Compound	Symmetry	System	Theory	Remark	Result	experiment
In3Se2S	Cm	sheet, 1 layer	DFT-LDA	-	electron affinity 4.5 eV	-
MgSiN$_2$ (magnesium silicon nitride)	R3m, rhombohedral	-	PBE+D3(BJ)	-	VRH shear modulus G 82.16 GPa; Hill-averaged Young's modulus 210.4 GPa; elastic constant C$_{11}$ 310.5 GPa; elastic constant C$_{12}$ 104.2 GPa; elastic constant C$_{13}$ 61.18 GPa; elastic constant C$_{33}$ 363.4 GPa	MgSiN2 (Pna21): shear modulus = 113 GPa (powder), Young's modulus = 281 GPa (ceramic)
CuGaS$_2$ (copper gallium sulfide)	P4/mmm, tetragonal	neutral S$_{\mathrm{Cu}}$, cell size N$_{atoms}$ = 32	DFT (PBE)	-	density of states within about 0.4 eV of the Fermi energy 0.322 states/eV per atom	-
SrCaTi2O6	I-42m	-	rSCAN	doubtful: it includes the strain energy of another functional's geometry	energy relative to the composition-weighted average of CaTiO$_3$ and SrTiO$_3$ in their I4/mcm forms 7.868 meV atom⁻¹	-
Zr$_3$TiS$_5$Se$_3$	P3m1, trigonal	Cl$_{\mathrm{S}}$ (site 5 of 5), dopant: Cl, 6.67%	HSE06 hybrid DFT	-	computed largest E$_g$ near the Fermi energy 0.579 eV; computed E$_{gap}$ (HOMO-LUMO) 0.000 eV	-
InGaAs$_2$ (indium gallium arsenide)	P1, triclinic	neutral In$_{\mathrm{Ga}}$ (site 1 of 3), cell size N$_{atoms}$ = 24	HSE06 hybrid DFT	-	computed largest E$_g$ near the Fermi energy 0.770 eV; computed E$_{gap}$ (HOMO-LUMO) 0.770 eV	Ga0.5In0.5As (alloy, F-43m): band gap = 0.72 eV (polycrystal, 300 K, direct, n = 5e16 to 2.5e18 cm-3, photoconductivity)
SiO$_2$ (silica)	I4$_1$/amd, tetragonal	N$_{\mathrm{O}}$, dopant: N, 25%	DFT (PBE)	-	net spin magnetization integrated over the cell 1 Bohr magnetons	-
Ga$_5$AlAs$_6$ (gallium aluminum arsenide)	C222, orthorhombic	neutral V$_{\mathrm{As}}$ (next to 1 Al and 3 Ga), cell size N$_{atoms}$ = 24	DFT (PBE)	-	computed E$_{gap}$ (HOMO-LUMO) 0.000 eV	-
GePbCSn	R3m, rhombohedral	-	DFT-LDA	-	density of states within about 0.4 eV of the Fermi energy 0.231 states/eV per atom	-
HfZr$_2$TiN$_2$ (hafnium zirconium titanium nitride)	Amm2, orthorhombic	(010) facet, 7.6-Å-thick slab	DFT (PBEsol)	-	surface energy per unit area 2.4 J/m2	-
Ni$_2$Ge (dinickel germanide)	Pnma, orthorhombic	(010) facet, 5.8-Å-thick slab	r2SCAN meta-GGA	-	computed VBM–CBM gap 0.0 eV	-
SnC	P63mc	neutral C vacancy (site 2 of 2), 32-atom cell	r2SCAN meta-GGA	-	average nearest-neighbor outward relaxation at the defect site -0.046 angstrom; maximum atomic displacement in the host lattice 0.109 angstrom	-
(001)-oriented MnP-type nickel monosilicide surface	-	5.5-Å-thick slab	DFT (PBE)	-	workfunction 4.3 eV	NiSi (Pnma): work function = 4.84 eV
In$_2$ScAlAs$_4$ (indium scandium aluminum arsenide)	P3m1, trigonal	(11-20) facet, 8.4-Å-thick slab	DFT-LDA	-	E$_{vac}$ − E$_{VBM}$ 5.3 eV	-
(010)-oriented monoclinic LiYO$_2$ surface	P2$_1$/c, monoclinic	9.1-Å-thick slab	DFT (PBE)	-	E$_{vac}$ − E$_{VBM}$ 4.6 eV	-
V2CN	P4/mmm	(110) surface, 4.1 Å film	DFT-LDA	-	surface energy per unit area 1.7 J/m2	-
Fe-Co compound Fe$_9$Co$_7$	Pm-3m, cubic	Ru$_{\mathrm{Fe}}$ (next to 8 Fe), dopant: Ru, 5.56%	DFT (PBEsol)	-	unit-cell parameter a 5.620 angstrom; doped-site bond distance d$_{avg}$, averaged over the 8 nearest neighbours 2.479 angstrom; relative change in volume per atom 0.983 %	-
Ga$_3$AlP$_3$As	R3m, rhombohedral	-	DFT (PBE)	-	unit-cell parameter a 3.933 angstrom; c-axis lattice parameter 38.56 angstrom	-
MoWN$_2$ (molybdenum tungsten nitride)	P-6m2, hexagonal	(11-20) facet, 4.3-Å-thick slab	DFT (PBEsol)	-	density of states within about 0.2 eV of the Fermi energy 0.648 states/eV per atom	-
RbF (rubidium fluoride)	Fm-3m, cubic	(001) facet, 13.7-Å-thick slab	HSE06@PBE	-	computed VBM–CBM gap 6.8 eV	bulk RbF (rock salt, Fm-3m): band gap = 10.3 eV (mostly low-temperature values)
Sn$_2$Pb$_2$SeS$_3$	I4/mmm, tetragonal	-	DFT (PBEsol)	-	density 6.747 g/cc; average nearest-neighbour interatomic distance 2.916 angstrom; unit-cell parameter a 5.878 angstrom; c-axis lattice parameter 11.78 angstrom; mean Se–neighbor distance (6 nearest neighbors) 2.964 angstrom; mean S–neighbor distance (6 nearest neighbors) 2.934 angstrom	-
Ti2SO3	Amm2	-	DFT (PBEsol)	-	mean atomic volume 12 Å^3/atom	-
Mg3ZnCd2S3Se3	Cm	-	DFT (PBE)	-	E$_{form}$ -1.0 eV/atom	-
K$_4$ZnP$_2$ (potassium zinc phosphide)	R-3m, rhombohedral	Se$_{\mathrm{P}}$, 1/8 substitution	DFT (PBE)	doubtful	net spin magnetization integrated over the cell 0.016 Bohr magnetons; max. atomic spin moment m$_s$ 0.002 Bohr magnetons	-